Simulation summary

Compound & Space group & System & Theory & Remark & Result & experiment \\
\hline
Sr$_{3}$C & Cmme, No. 67 & at a pressure of 0.5 GPa & r²SCAN & - & lattice constant a 6.776 Å; lattice constant b 21.53 Å; lattice constant c 3.906 Å; density 3.204 g/cm³; mean distance to the nearest neighbour 2.918 Å; shortest distance from Sr to its first shell of neighbours 2.602 Å & - \\
Pb & Im-3m & - & r²SCAN & - & lattice constant a 3.958 Å; density 11.10 g/cm³; mean distance to the nearest neighbour 3.428 Å; shortest distance from Pb to its first shell of neighbours 3.428 Å; longest distance from Pb to its first shell of neighbours 3.428 Å & Pb (Fm-3m): density = 11.35 g/cm³ (at STP) \\
CdGa4Sb4Se & R3m & +0.8% biaxial strain in the (0001) plane & HSE & - & lattice constant a 4.372 Å; lattice constant c 53.05 Å; density 5.432 g/cm³; mean distance to the nearest neighbour 2.628 Å; shortest distance from Ga to its first shell of neighbours 2.449 Å; longest distance from Ga to its first shell of neighbours 2.669 Å & - \\
Al$_{3}$NiPt$_{2}$ & P-4m2, No. 115 & - & r²SCAN & - & lattice constant a 4.065 Å; lattice constant c 5.971 Å; density 8.915 g/cm³; mean distance to the nearest neighbour 2.520 Å; shortest distance from Ni to its first shell of neighbours 2.527 Å; longest distance from Ni to its first shell of neighbours 2.527 Å & - \\
Hf2Ti2MoIr3 & I-4m2 & +0.5% biaxial strain in the (001) plane & r²SCAN & - & lattice constant a 4.559 Å; lattice constant c 12.56 Å; density 14.32 g/cm³; mean distance to the nearest neighbour 2.761 Å; shortest distance from Ti to its first shell of neighbours 2.761 Å; longest distance from Ti to its first shell of neighbours 3.224 Å & - \\
Ti$_{2}$N$_{2}$S & Cmc2$_{1}$, No. 36 & under uniaxial strain of +1% in the [001] direction & r²SCAN & - & lattice constant a 11.39 Å; lattice constant b 5.917 Å; lattice constant c 5.385 Å; density 2.852 g/cm³; mean distance to the nearest neighbour 1.974 Å; shortest distance from Ti to its first shell of neighbours 1.896 Å & - \\
SrBa$_{2}$Sb$_{2}$ & P-3m1, No. 164 & - & GGA-PBEsol & - & lattice constant a 5.729 Å; lattice constant c 7.219 Å; density 4.902 g/cm³; mean distance to the nearest neighbour 3.432 Å & - \\
AgCuP$_{2}$N$_{4}$ & I-4, No. 82 & - & r²SCAN & - & lattice constant a 4.680 Å; lattice constant c 7.546 Å; density 5.816 g/cm³; mean distance to the nearest neighbour 1.794 Å & - \\
BaBi2O6 & P-31m & - & r²SCAN & - & lattice constant a 5.606 Å; lattice constant c 5.779 Å; density 6.875 g/cm³; mean distance to the nearest neighbour 2.183 Å & a = 5.576, c = 5.785 Å (powder, diffraction) \\
CsPbCO$_{3}$H & P-6m2, No. 187 & at a pressure of 1.5 GPa & r²SCAN & - & lattice constant a 5.407 Å; lattice constant c 4.800 Å; density 5.481 g/cm³; mean distance to the nearest neighbour 1.855 Å; shortest distance from C to its first shell of neighbours 1.292 Å; longest distance from C to its first shell of neighbours 1.292 Å & - \\
SnZnSb$_{2}$ & I-42d, No. 122 & biaxially strained by -3% in the (110) plane & HSE & - & lattice constant a 6.295 Å; lattice constant c 12.30 Å; density 5.831 g/cm³; mean distance to the nearest neighbour 2.650 Å; shortest distance from Sn to its first shell of neighbours 2.778 Å; longest distance from Sn to its first shell of neighbours 2.808 Å & unstrained SnZnSb2 (chalcopyrite, I-42d): a = 6.28, c = 12.56 Å, density = 5.752 g/cm³ (X-ray) \\
TiNb$_{2}$N$_{3}$ & Immm, No. 71 & biaxially strained by -1.5% in the (100) plane & r²SCAN & - & lattice constant a 3.091 Å; lattice constant b 4.282 Å; lattice constant c 9.192 Å; density 7.526 g/cm³; mean distance to the nearest neighbour 2.122 Å; shortest distance from Nb to its first shell of neighbours 2.149 Å & - \\
Al4NAs3 & Amm2 & - & r²SCAN & - & lattice constant a 3.782 Å; lattice constant b 7.602 Å; lattice constant c 10.66 Å; density 3.757 g/cm³; mean distance to the nearest neighbour 2.188 Å; shortest distance from Al to its first shell of neighbours 1.972 Å & - \\
Au$_{3}$NO$_{3}$Se & R3c, No. 161 & - & GGA-PBEsol & doubtful & lattice constant a 8.303 Å; mean distance from the Au site to its 2 nearest neighbours 2.029 Å & - \\
Mn2FeAs & F-43m & -1% uniaxial strain along [111] & GGA-PBEsol & - & lattice constant a 5.628 Å; density 8.965 g/cm³; mean distance to the nearest neighbour 2.413 Å; shortest distance from As to its first shell of neighbours 2.410 Å; longest distance from As to its first shell of neighbours 2.446 Å; mean transverse strain 0.278 % & - \\
C$_{5}$H$_{4}$F$_{2}$OS$_{2}$ & C2/c, No. 15 & biaxially strained by +1% in the (100) plane & HSE06+D3 & - & lattice constant a 13.83 Å; lattice constant b 7.875 Å; lattice constant c 7.393 Å; density 1.612 g/cm³; mean distance to the nearest neighbour 1.281 Å; shortest distance from H to its first shell of neighbours 1.087 Å & - \\
Cr$_{3}$S$_{4}$ & R-3, No. 148 & at a pressure of 8 GPa & r²SCAN & - & lattice constant a 8.539 Å; lattice constant c 9.866 Å; density 4.546 g/cm³; mean distance to the nearest neighbour 2.233 Å; shortest distance from Cr to its first shell of neighbours 2.228 Å; longest distance from Cr to its first shell of neighbours 2.852 Å & Cr3S4 (brezinaite, C2/m) at ambient pressure: density = 4.12 g/cm³ \\
Sn$_{2}$AlCo$_{2}$ & P-3m1, No. 164 & - & r²SCAN & - & lattice constant a 4.179 Å; lattice constant c 5.228 Å; density 8.027 g/cm³; mean distance to the nearest neighbour 2.536 Å; shortest distance from Sn to its first shell of neighbours 2.538 Å; longest distance from Sn to its first shell of neighbours 2.988 Å & - \\
Al$_{2}$In$_{2}$SeS$_{3}$ & C2/m, No. 12 & - & GGA-PBEsol & - & lattice constant a 10.51 Å; lattice constant b 5.818 Å; lattice constant c 13.55 Å; density 3.688 g/cm³; mean distance to the nearest neighbour 2.396 Å; β of the conventional cell 94.08 ° & - \\
AlGa$_{2}$As$_{3}$ & I-4m2, No. 119 & - & r²SCAN & - & lattice constant a 4.012 Å; lattice constant c 16.99 Å; density 4.750 g/cm³; mean distance to the nearest neighbour 2.454 Å; shortest distance from Al to its first shell of neighbours 2.453 Å; longest distance from Al to its first shell of neighbours 2.453 Å & - \\
Mn$_{5}$WTi$_{4}$ & P4/mmm, No. 123 & - & GGA-PBEsol & - & lattice constant a 2.945 Å; lattice constant c 14.75 Å; density 8.435 g/cm³; mean distance to the nearest neighbour 2.541 Å & - \\
Al1 O3 Ti1 & Pnma & under uniaxial strain of -3% in the [010] direction & r²SCAN & - & lattice constant a 5.256 Å; lattice constant b 6.888 Å; lattice constant c 4.881 Å; density 4.617 g/cm³; mean distance to the nearest neighbour 1.903 Å; shortest distance from Ti to its first shell of neighbours 2.042 Å & - \\
TiCo & Pm-3m & - & GGA-PBEsol & - & lattice constant a 2.936 Å; density 7.010 g/cm³; mean distance to the nearest neighbour 2.542 Å; shortest distance from Ti to its first shell of neighbours 2.542 Å; longest distance from Ti to its first shell of neighbours 2.542 Å & a = 2.988 Å (cubic) \\
LuNiP2 & Cmmm & - & GGA-PBE & - & lattice constant a 5.419 Å; lattice constant b 17.86 Å; lattice constant c 7.517 Å & - \\